First-principles data

Q: What does PBEsol give for Sn2P2Te5 (P-3m1) (remark: doubtful: it includes the strain energy of another functional's geometry)?
A: The formation energy is -0.02 eV per atom.

Q: What does r2SCAN give for marcasite-type nickel diarsenide?
A: The average volume per atom is 16.3 Å3/atom.
As measured, it has a volume of 16.29 Å³/atom (diffraction).

Q: What does HSE12s give for full-Heusler TaFe2Al (No. 225)?
A: The calculated smallest valence-to-conduction band gap at the same k-point is 1.886 eV.

Task: estimate the r2SCAN result for TiAgAl5 (No. 123).
Answer: electron-phonon resistivity at 300 K 29.0 μΩ-cm

Task: estimate the evGW0@r2SCAN result for MnSc2S2Se2 (No. 1).
Answer: calculated band gap 3.59 eV

Q: What does PBEsol give for YPdGa2 (No. 166) (remark: without LO-TO splitting)?
A: The highest optical phonon frequency at Γ is 220 1/cm.

Q: What does LDA give for RbCaSbI6 (No. 149) (remark: doubtful: it relaxed to a cell whose proportions differ from the given one's by over 8%)?
A: The calculated smallest valence-to-conduction band gap at the same k-point is 2.314 eV.

Q: What does PBEsol give for Zr3Ga (No. 59)?
A: The minimum optical phonon frequency ω_min at the Γ point (imaginary modes negative) is 49.73 1/cm, the electron-phonon coupling constant λ is 0.889 and the electronic mean free path at T = 300 K is 1.575 nm.

Task: estimate the vdW-DF3-opt1 result for Ag3Pd (No. 221) (on the lattice of Ag3Cu) (remark: doubtful).
Answer: density of states N(E) averaged over approximately EF ± 0.2 eV 0.267 states/eV per atom and average band velocity magnitude at EF 9.143 10⁵ m/s

Task: estimate the HISS result for Zr2Ge (No. 140) (remark: without LO-TO splitting).
Answer: highest optical phonon frequency at Γ 263 1/cm

Q: What does PBEsol give for YOs2GeAs (No. 107)?
A: The calculated band gap is 0.00 eV.

Q: What does PBEsol give for ScBS3 (No. 12)?
A: The S-wave velocity of the polycrystalline material is 3.880 km s⁻¹ and the θD from the mean sound velocity is 510.3 K.

Task: estimate the r2SCAN+D3(BJ) result for HfPbSe3Te (No. 156).
Answer: average volume per atom 28.0 Å3/atom

Task: estimate the PBEsol result for silver aluminum ditelluride (No. 31) (+1.6% biaxial strain in the (100) plane).
Answer: density of states N(E) averaged over approximately EF ± 0.2 eV 0.026 states/eV per atom, strain energy Es 3.327 meV per atom and half-trace of the in-plane stress tensor (compression negative) 1.114 GPa

Q: What does PBEsol+DMFT give for CuAl2-type Ta2Ni (No. 140) (+1.5% biaxial strain in the (001) plane)?
A: The long-time d-shell moment in the paramagnet (maximum over sites) is 0.028 Bohr magnetons, the maximum instantaneous local moment of a d shell is 1.083 Bohr magnetons and the quasiparticle mass enhancement is 1.055.

Q: What does r2SCAN give for Mg3GeSe4 (No. 121) (on the lattice of Mg3SnSe4)?
A: The minimum optical phonon frequency ω_min at the Γ point (imaginary modes negative) is 67.10 1/cm, the mean electronic dielectric constant ε∞ is 5.461, the long-wavelength index of refraction (isotropic average) is 2.337 and the linear birefringence (e-ray index minus o-ray index) is -0.066.

Q: What does PBEsol give for magnesium carbodiimide (No. 166) (+1% biaxial strain in the (11-20) plane) (remark: without LO-TO splitting)?
A: The highest optical phonon frequency at Γ is 2137 1/cm.

Q: What does PET-OMAD-S (machine-learned potential) give for IrNiSi4 (No. 166) (remark: without LO-TO splitting)?
A: The highest optical phonon frequency at Γ is 392 1/cm.

Q: What does r2SCAN give for Zr3SnO8 (No. 71)?
A: The average volume per atom is 12.7 Å3/atom.

Task: estimate the PBEsol result for RbScSbH (No. 156).
Answer: static dielectric constant κ 10.2

Task: estimate the MACE-MPA-0 (machine-learned potential) result for Ti2AlSi (No. 123) (remark: without LO-TO splitting).
Answer: highest optical phonon frequency at Γ 322 1/cm

Q: What does HSE06 give for Ti4MoWC4 (No. 6)?
A: The density of states N(E) averaged over approximately EF ± 0.2 eV is 0.194 states/eV per atom.

Task: estimate the PBEsol result for WVGe2Si2 (No. 38) (remark: without LO-TO splitting).
Answer: highest optical phonon frequency at Γ 371 1/cm

Task: estimate the r2SCAN result for In3Al2P5 (No. 119) (-1% biaxial strain in the (001) plane).
Answer: static dielectric constant κ 11.1